Calculated properties

When V$_{2}$In (I4/mmm) ((001) plane strained biaxially by -3%, remaining dimensions unchanged) is calculated with DFT-HSE06 (remark: without LO-TO splitting), the top zone-centre optical mode is 339 1/cm.

When Cd$_{3}$Se$_{2}$Te (Imm2) is calculated with SevenNet-0 (machine-learned potential) (remark: without LO-TO splitting), the top zone-centre optical mode is 165 1/cm.

When Ba$_{2}$Mn$_{2}$FeCoP$_{4}$ (C222) (9 GPa) is calculated with DFT-PBEsol (remark: without LO-TO splitting), the top zone-centre optical mode is 468 1/cm.

When HfTiSi (P4/nmm) (+1.6% uniaxial deformation along [110]) is calculated with HISS (remark: without LO-TO splitting), the top zone-centre optical mode is 374 1/cm.

When LiAlSiSe$_{4}$ (I$\bar{4}$) is calculated with HSE12 (remark: without LO-TO splitting), the top zone-centre optical mode is 431 1/cm.

When AgCuZnSnTe$_{4}$ (I$\bar{4}$) is calculated with DFT (LDA) (remark: without LO-TO splitting), the top zone-centre optical mode is 198 1/cm.

When SrSb$_{2}$HfO$_{6}$ (R3) is calculated with DFT-r2SCAN (remark: without LO-TO splitting), the top zone-centre optical mode is 723 1/cm.

When P (R-3m) (at 6 GPa) is calculated with rVV10 (remark: without LO-TO splitting), the top zone-centre optical mode is 579 1/cm. Experiment gives P (orthorhombic A17 black phosphorus, Cmce) at ambient pressure a highest zone-centre phonon of 467 cm⁻¹ (Raman).

We ran DFT (LDA) on Pb$_{2}$SnSTe$_{2}$ (P3m1) ((0001) biaxial strain, ε = +0.8%) (remark: without LO-TO splitting) and found that its top zone-centre optical mode is 178 1/cm.

We ran PET-OMat-S (machine-learned potential) on Ir2Cd3 (P-3m1) (remark: without LO-TO splitting) and found that its top zone-centre optical mode is 210 1/cm.

When B19 MoIr (Pmma) (+1% biaxial strain in the (001) plane) is calculated with DFT-PBEsol (remark: without LO-TO splitting), the top zone-centre optical mode is 224 1/cm.

We ran DFT-r2SCAN on HgZn$_{3}$S$_{2}$Se$_{2}$ (Pmm2) (remark: without LO-TO splitting) and found that its top zone-centre optical mode is 306 1/cm.

We ran DFT-PBEsol on TaMo$_{3}$CN (Cm) (remark: without LO-TO splitting) and found that its top zone-centre optical mode is 695 1/cm.

We ran DFT-PBEsol on Y$_{2}$IrSi (Amm2) (-1% uniaxial deformation along [001]) (remark: without LO-TO splitting) and found that its top zone-centre optical mode is 331 1/cm.

When cubic Laves phase TiCr$_{2}$ (under +2.25% shear between [001] and [110]) is calculated with DFT-PBEsol (remark: without LO-TO splitting), the top zone-centre optical mode is 425 1/cm.

When FePdPt$_{2}$ (P4/mmm) (-0.75% uniaxial deformation along [110]) is calculated with N12 (remark: without LO-TO splitting), the top zone-centre optical mode is 212 1/cm.